First-principles data

formula & space group & theory & formation energy [eV/atom] & observed \\
\hline
BeMnF$_{4}$ (beryllium manganese fluoride) & Cmcm & DFT (PBE) & -2.76 & - \\
Mn-Ni-Cu-Zn compound MnNi$_{5}$Cu$_{3}$Zn & Cm & r2SCAN meta-GGA & -0.07 & - \\
SiO$_{2}$ (silicon dioxide) & Cc & r2SCAN meta-GGA & -3.01 & formation enthalpy -907.4 kJ/mol, or -3.135 eV/atom (298.15 K, assessed thermochemical data) \\
CuMg$_{2}$GaS$_{4}$ (copper magnesium gallium sulfide) & I$\bar{4}$2m & r2SCANh & -1.20 & - \\
CaPo (calcium polonide) & Fm$\bar{3}$m & HSEsol & -1.60 & - \\
Cr$_{3}$Hf$_{4}$S$_{8}$ (chromium hafnium sulfide) & C2/m & r2SCAN meta-GGA & -1.37 & - \\
GdNiGe$_{2}$ (gadolinium nickel germanide) & Cmcm & r2SCAN meta-GGA & -0.74 & - \\
La$_{6}$Mn$_{4}$P$_{4}$O$_{7}$ & R$\bar{3}$m & r2SCAN meta-GGA & -2.52 & - \\
KBiNi$_{2}$O$_{4}$ (potassium bismuth nickel oxide) & P4/mmm & r2SCAN+rVV10 & -1.16 & - \\
CdSn2 & P6/mmm & r2SCAN meta-GGA & 0.14 & - \\
LiBO$_{2}$ (lithium metaborate) & P2$_{1}$ & r2SCANh & -2.56 & LiBO2 (P21/c): formation enthalpy -1032.2 kJ/mol (298.15 K) \\
Sr-Pd-Ga compound SrPd$_{3}$Ga$_{2}$ & P6/mmm & r2SCAN meta-GGA & -0.81 & - \\